DFT results

Compound; Symmetry; Case; Functional; Remark; Highest-frequency Γ mode without LO–TO splitting [cm^-1]; lab value
trigonal tellurium; P3121; under uniaxial strain of -0.75% in the [11-20] direction; PET-OMAD-S (machine-learned potential); without LO-TO splitting; 131; unstrained Te (P3221): highest zone-centre phonon = 141 cm⁻¹ (Raman at room temperature)